Crystal & Symmetry & System & Method & Remark & Computed band gap [eV] & measured \\
\hline
ordered Al0.5In0.5Te0.5S2.5 & P1, triclinic & - & DSH & - & 2.73 & - \\
PdHf2Si2 & C2/m, monoclinic & - & hybrid DFT (HSE06) & - & 0.00 & - \\
Mo4Ru3 & I4/mmm, tetragonal & on the lattice of W3Mo4 & hybrid DFT (HSE06) & - & 0.00 & - \\
cotunnite HfO2 & Pnma, orthorhombic & +1% uniaxial strain along [010] & GW (G₀W₀@HSE06) & - & 5.33 & unstrained HfO2 (amorphous): band gap 5.7 eV (electron energy loss spectroscopy) \\
Ti2Co2SiGe & Pmc21 & Pmc21 order with 25% unlike pairs & hybrid DFT (HSE06) & - & 0.00 & - \\
A15 Cr & - & - & PBEsol+DMFT & - & 0.00 & Cr (bcc, Im-3m): band gap 0 eV (a metal, no gap) \\
InKI3 & R3, rhombohedral & - & evGW0@r²SCAN & - & 2.26 & - \\
Ag2ZnSiO4 & Pc & - & DFT (r2SCAN) & - & 1.01 & - \\
ordered ScSe0.2Te0.8 & R-3m, rhombohedral & - & r²SCAN+D3(BJ)-ATM & - & 0.00 & - \\
rhombohedral Bi2Te3 & R-3m, rhombohedral & +1.6% uniaxial strain along [0001] & DFT (LDA) & - & 0.42 & unstrained Bi2Te3 (rhombohedral tetradymite, R-3m): band gap 0.15 eV (spectroscopy) \\
IrMo3N & Pm-3m, cubic & on the lattice of Cr3IrN & hybrid DFT (HSE06) & - & 0.00 & - \\
Ba2Pd4AuBi3 & P-4m2 & - & hybrid DFT (HSE06) & - & 0.00 & - \\
C9H5N & P-1, triclinic & +3% biaxial strain in the (010) plane, other dimensions held & HSE06+D3(BJ) & - & 3.85 & - \\
C6H6TlIO2 & P-1, triclinic & on the lattice of C6H6AlIO2 & HSE03 & - & 3.58 & - \\
C16H4Cl4N4 & P-1, triclinic & at 1 GPa & HSE06+D3 & - & 2.31 & - \\
NiMo2Ta & R-3m, rhombohedral & - & HSEsol & - & 0.00 & - \\
AgLuS2 & I41md, tetragonal & at 3 GPa & DD-r²SCANH & - & 2.22 & - \\
Bi2AsSe2 & C2/m, monoclinic & at 4 GPa & rVV10 & - & 0.00 & - \\
TaMo2VTe8 & P3m1, trigonal & - & rev-vdW-DF2 & - & 0.00 & - \\
Ni2Y7TeSe & Imm2, orthorhombic & +1% uniaxial strain along [001], other dimensions held & hybrid DFT (HSE06) & - & 0.00 & - \\
IrLa2O5 & I4/m, tetragonal & -1.6% biaxial strain in the (100) plane & DFT (r2SCAN) & - & 0.00 & - \\
PbFeGe & Ima2, orthorhombic & - & PBEsol+DMFT & - & 0.00 & - \\
ZnAgCaSi2 & I-4m2, tetragonal & - & hybrid DFT (HSE06) & - & 0.00 & - \\
ordered Y2Hf1.5Zr1.5O9 & Cm, monoclinic & at 2.5 GPa & DD-r²SCANH & - & 5.33 & - \\
Rb2SiH6 & Fm-3m, cubic & on the lattice of Cs2SiH6 & hybrid DFT (HSE06) & - & 2.91 & - \\
Bi3PtNi & P21/m, monoclinic & at 6 GPa & HISS+SOC & - & 0.00 & - \\
Ir3FeHf2 & Cmmm, orthorhombic & -0.75% uniaxial strain along [001] & N12 & - & 0.00 & - \\
Co2Cr2VNb3 & Cmcm, orthorhombic & - & DFT (r2SCAN) & - & 0.00 & - \\
BiInF6 & P-3 & - & hybrid DFT (HSE06) & doubtful: it relaxed to a cell whose proportions differ from the given one's by over 8% & 4.27 & - \\
VSrF6 & R-3m, rhombohedral & - & DFT (LDA) & - & 0.00 & - \\
RuNiCu6Rh4 & P-1, triclinic & - & hybrid DFT (HSE06) & - & 0.00 & - \\
Sc4N2Te3 & Pnma, orthorhombic & +3% uniaxial strain along [100] & r²SCAN+rVV10 & - & 1.18 & - \\